1. Rb$_{3}$K$_{2}$NaBr$_{6}$ (C2/m, monoclinic): r2SCAN+rVV10 m$_{e}$* 0.38 m_e
2. Na$_{3}$HoSc$_{2}$Se$_{6}$ (C2/m, monoclinic): r2SCAN meta-GGA (remark: 4f levels left out) computed direct band gap 2.38 eV
3. K$_{4}$Pa$_{3}$ZrTe$_{8}$ (R-3m, rhombohedral): r2SCAN+rVV10 partial DOS of Pa 6d states at E$_{F}$ per eV and Pa atom 0.52, partial DOS of Pa 5f states at E$_{F}$ per eV and Pa atom 1.31, partial DOS of Zr 4d states at E$_{F}$ per eV and Zr atom 1.64, partial DOS of Te 5s states at E$_{F}$ per eV and Te atom 0.003, partial DOS of Te 5p states at E$_{F}$ per eV and Te atom 0.047
4. YSc$_{3}$O$_{6}$ (P2$_{1}$/m, monoclinic): r2SCAN meta-GGA elastic constant C$_{11}$ 303 GPa, elastic constant C$_{12}$ 82.4 GPa, elastic constant C$_{13}$ 117 GPa, elastic constant C$_{22}$ 357 GPa, elastic constant C$_{23}$ 120 GPa, elastic constant C$_{33}$ 350 GPa
5. YSc2ZrSb2 (I4mm): r2SCAN meta-GGA average Bader volume per Y atom 17.3 Å^3, average Bader volume per Sc atom 15.1 Å^3, average Bader volume per Zr atom 22.8 Å^3, average Bader volume per Sb atom 37.2 Å^3
6. CrFe$_{3}$Pt$_{12}$ (P4/mmm, tetragonal): r2SCAN meta-GGA formation energy -0.31 eV per atom
7. SrGdAl$_{3}$O$_{7}$ (Cmm2, orthorhombic): r2SCAN meta-GGA formation energy -3.42 eV per atom
8. Ca$_{2}$Pd$_{2}$Pt$_{6}$P (Amm2, orthorhombic): r2SCAN meta-GGA occupation n_4d per Pd atom 9.2, E$_{F}$-referenced center of mass of the occupied Pd 4d partial DOS -3.29 eV, occupation n_5d per Pt atom 9.1, E$_{F}$-referenced center of mass of the occupied Pt 5d partial DOS -3.11 eV, occupation n_3p per P atom 3.5, E$_{F}$-referenced center of mass of the occupied P 3p partial DOS -5.35 eV
9. SrGaSn (P6$_{3}$/mmc, hexagonal): r2SCAN meta-GGA V/N 28.4 A^3/atom [measured: volume 27.91 Å³/atom (diffraction)]
10. Tl$_{2}$Cu$_{2}$ThTe$_{4}$ (C2/m, monoclinic): r2SCAN+rVV10 electric field gradient (EFG) V$_{zz}$ at thorium nuclei 4.23 ×10²¹ V/m², electric field gradient asymmetry η at the thorium nucleus 0.67, magnitude of C$_{Q}$(Th) 318 MHz, frequency of the uppermost Th NQR line 88.9 MHz
11. Rb$_{2}$TiCl$_{5}$F (I4mm, tetragonal): r2SCAN+rVV10 effective mass of electrons in the (001) plane 2.2 m_e, effective electron mass in the c direction 40 m_e
12. Ca$_{2}$Pt$_{3}$Si (P6$_{3}$/mmc, hexagonal): r2SCAN meta-GGA G 62.3 GPa, modulus of elasticity 162 GPa, Poisson's coefficient ν 0.30, ρ$_{calc}$ 10.7 g/cm³, bulk modulus of elasticity 135 GPa, Ranganathan–Ostoja-Starzewski anisotropy index 0.87
13. Co3Ga2Al2 (R-3m): r2SCAN meta-GGA bulk resistivity times mean free path along the axis where the product is largest 29.6 ×10⁻¹⁶ Ω m²
14. cubic langbeinite Rb$_{2}$Cd$_{2}$(SO$_{4}$)$_{3}$: r2SCAN with spin–orbit coupling spin splitting ΔE$_{VB}$ 1 meV, conduction band spin-splitting energy 0.00 meV
15. HfVSn$_{4}$ (I4/mcm, tetragonal): r2SCAN meta-GGA g(E$_{F}$) 0.42 per eV per atom
16. La$_{3}$Rh$_{4}$Ge$_{2}$ (C2/m, monoclinic): r2SCAN meta-GGA g(E$_{F}$) 0.48 per eV per atom
17. Sc2ZnIn3 (Fmmm): r2SCAN meta-GGA average imaginary part of the interband relative permittivity (800–2500 nm) 29
18. Ti$_{4}$SiPN$_{2}$ (P-6m2, hexagonal): r2SCAN meta-GGA NN Ti–N separation 2.10 Å, NN Ti–P separation 2.48 Å, NN Ti–Si separation 2.66 Å
19. La3Pd3Cu (C2/m): r2SCAN meta-GGA average Bader volume per La atom 23.3 Å^3, average Bader volume per Pd atom 26.7 Å^3, average Bader volume per Cu atom 17.9 Å^3
20. RbGaBiH (P3m1, trigonal): r2SCAN+rVV10 effective mass of electrons in the (001) plane 0.015 m_e, effective electron mass in the c direction 0.39 m_e
21. CsErCdSe3 (Cmcm): r2SCAN+rVV10 energy separation ΔE to the next valence band 0.02 eV
22. HfTa$_{6}$Mo$_{2}$ (C2/m, monoclinic): r2SCAN meta-GGA wavelength of the reflectance dip 470 nm, reflectance R(λ$_{dip}$) 48 %
23. ZrPdAl (Cmcm): r2SCAN meta-GGA magnitude of C$_{Q}$(Pd) 107 MHz, frequency of the uppermost Pd NQR line 32.0 MHz, electric field gradient (EFG) V$_{zz}$ at aluminum nuclei -1.02 ×10²¹ V/m², electric field gradient asymmetry η at the aluminum nucleus 0.74, magnitude of C$_{Q}$(Al) 3.63 MHz, frequency of the uppermost Al NQR line 1.00 MHz
24. Rb$_{2}$Pu$_{3}$RuO$_{12}$ (P2, monoclinic): r2SCAN meta-GGA electron effective mass at 2° from [10−1] 3.3 m_e, electron mass parallel to the b-axis 10 m_e, electron effective mass at 20° from [101] 18 m_e
25. Cs$_{3}$La$_{2}$YTe$_{6}$ (C2/m, monoclinic): r2SCAN+rVV10 m*$_{h}$,a 0.54 m_e, m$_{h}$* (∥ b) 0.55 m_e, effective mass of holes along c* 3.0 m_e
26. BaIr$_{2}$BP (I4mm, tetragonal): r2SCAN meta-GGA R at λ = 450 nm 35 %, R at λ = 550 nm 36 %, R at λ = 633 nm 41 %, R at λ = 650 nm 42 %
27. Hf$_{2}$CoRhSb$_{2}$ (Pm, monoclinic): r2SCAN shifted to the HSE06 gap computed E$_{onset}$ − E$_{g}$ 0.85 eV, threshold energy for direct absorption of 10 per micrometer 2.21 eV, linear absorption coefficient (direct transitions, 589 nm) 3.4 per μm, ideal solar cell efficiency for a 0.5 μm thick absorber with direct absorption only 13.0 %
28. Ba2Au6AlGe (Immm): r2SCAN meta-GGA avg. Bader charge (Ba) 1.43 e, avg. Bader charge (Au) -0.88 e, avg. Bader charge (Al) 1.99 e, avg. Bader charge (Ge) 0.41 e
29. La$_{2}$Pd$_{3}$Al$_{5}$ (Ibam, orthorhombic): r2SCAN meta-GGA g(E$_{F}$) 0.50 per eV per atom
30. Tl$_{2}$PbCl$_{8}$ (C2/m, monoclinic): r2SCAN+rVV10 shifted to the HSE06 gap threshold energy for direct absorption of 1 per micrometer 3.21 eV, computed E$_{onset}$ − E$_{g}$ 0.32 eV, threshold energy for direct absorption of 10 per micrometer 3.44 eV, linear absorption coefficient (direct transitions, 589 nm) 0.00 per μm, ideal solar cell efficiency for a 0.5 μm thick absorber with direct absorption only 2.4 %
31. Li$_{4}$AlCr$_{3}$O$_{8}$ (P-1, triclinic): r2SCAN+U NN Al–O separation 1.92 Å, NN Cr–O separation 1.99 Å, NN Li–O separation 2.09 Å
32. LaY2InN (P4/mmm): r2SCAN meta-GGA elastic constant C$_{11}$ 160 GPa, elastic constant C$_{12}$ 55.5 GPa, elastic constant C$_{13}$ 37.1 GPa, elastic constant C$_{33}$ 167 GPa, elastic constant C$_{44}$ 48.7 GPa, elastic constant C$_{66}$ 74.7 GPa